compound; symmetry; case; method; remark; highest zone-center phonon [cm⁻¹]; lab value
lead magnesium nitride PbMg2N2; P-3m1; on the lattice of CaMg2N2; CHGNet 0.3.0+D3(BJ) (machine-learned potential); without LO-TO splitting; 495; -
L11 CuPt; R-3m; -; DFT-PBE; without LO-TO splitting; 242; -
zinc-blende GaSb; F-43m; at 1 GPa; DFT-PBEsol; without LO-TO splitting; 227; GaSb (F-43m): highest zone-centre phonon = 226 cm⁻¹ (by Raman scattering, on a bulk sample)
zinc-blende CdS; -; at 2 GPa; DFT-PBEsol; without LO-TO splitting; 248; CdS (F-43m): highest zone-centre phonon = 246 cm⁻¹ (film, 4.1 nm, 100 K, in situ resonant Raman)